Simulation summary

Cr2 Mn1 Se4 (P-1, triclinic), -3% biaxial strain in the (001) plane
functional: WC
calculated band gap: 0.00 eV

Cu1 K1 Na4 O2 Se1 (P4/mmm, tetragonal)
functional: HSE06 hybrid DFT
cell length a: 4.627 Å
length of lattice vector c: 8.811 Å
calculated density: 2.689 g cm⁻³
average nearest-neighbor distance: 2.288 Å

LaLu2In (P4/mmm)
functional: DFT (PBEsol)
V/N: 27.6 Å³/atom

elpasolite cesium sodium indium chloride
functional: TM
ΔE<sub>f</sub>: -1.85 eV/atom

SiO2 (P21/c), -1.6% biaxial strain in the (001) plane
functional: HISS
calculated E<sub>g</sub>^dir: 8.624 eV
lab value: unstrained SiO2 (P42/mnm): optical gap 8.75 eV (single crystal, 290 K, optical absorption threshold)

ScGe (Cmcm), +3% shear strain between [001] and [100]
functional: PET-OMAD-S (machine-learned potential)
strain energy E<sub>s</sub>: 5.284 meV per atom
shear stress: 3.059 GPa

Br1 Cl2 La1 (R-3m, rhombohedral)
functional: PET-MAD-S 1.6+D3(BJ) (machine-learned potential)
ΔE<sub>f</sub>: -2.58 eV/atom

Ag4 Ge1 Pd4 (I4/mmm, tetragonal)
functional: r2SCAN meta-GGA
DOS within ~0.2 eV of E<sub>F</sub>: 0.382 states/eV per atom

Pd2 Ta1 (Immm, orthorhombic)
functional: DFT (PBEsol)
remark: without LO-TO splitting
highest phonon wavenumber at q = 0 (without LO–TO splitting): 209 1/cm

As1 In7 N2 P4 (R3m, rhombohedral), -1.5% uniaxial strain along [11-20]
functional: GFN1-xTB (tight binding)
strain energy E<sub>s</sub>: 1.081 meV per atom
applied uniaxial stress (σ > 0 for tension): -0.889 GPa

Ag1 Al4 Rh1 Y2 (Amm2, orthorhombic)
functional: HSE06 hybrid DFT
remark: doubtful: it includes the strain energy of another functional's geometry
ΔE<sub>f</sub>: -0.73 eV/atom

Cs2 Pt3 Se4 (Fmmm, orthorhombic)
functional: BEEF-vdW
maximum zone-centre phonon frequency ω<sub>max</sub> of the modelled cell: 219.3 1/cm